hybrid DFT (HSE06) run on half-Heusler zirconium nickel stannide (F-43m) finished: lattice parameter along the a axis = 6.096 Å; vs expt.: a = 6.113 Å (high-resolution synchrotron powder diffraction)
optB88-vdW run on TiCoSn (F-43m) finished: lattice parameter along the a axis = 5.936 Å; vs expt.: a = 5.997 Å (C1_b half-Heusler, 298 K)
vdW-DF3-opt2 run on HgBaS2 (Pmc2_1) finished: lattice parameter along the a axis = 4.213 Å, b lattice parameter = 14.348 Å, c-axis lattice parameter = 7.318 Å; vs expt.: a = 4.217, b = 14.409, c = 7.335 Å (296 K, diffraction, on the paper's own axes)
DFT (PBEsol) run on Ag2Lu (I4/mmm) finished: lattice parameter along the a axis = 3.602 Å, c-axis lattice parameter = 9.015 Å; vs expt.: a = 3.628, c = 9.113 Å (MoSi2 type)
r²SCAN0 run on periclase (magnesia) finished: lattice parameter along the a axis = 4.175 Å; vs expt.: a = 4.203 Å (rock salt, 298 K)
DFT (PBE) run on scheelite-type sodium metaperiodate finished: lattice parameter along the a axis = 5.441 Å, c-axis lattice parameter = 12.265 Å; vs expt.: a = 5.34, c = 11.956 Å (scheelite, 303 K, X-ray powder diffraction)
RPBE run on La5Si3 (I4/mcm) finished: lattice parameter along the a axis = 8.071 Å, c-axis lattice parameter = 14.159 Å; vs expt.: a = 7.95, c = 14.04 Å (Cr5B3 type)
r²SCAN+D4 run on corundum-type Nb2Mg4O9 finished: lattice parameter along the a axis = 5.147 Å, c-axis lattice parameter = 13.971 Å; vs expt.: a = 5.161, c = 14.028 Å (diffraction)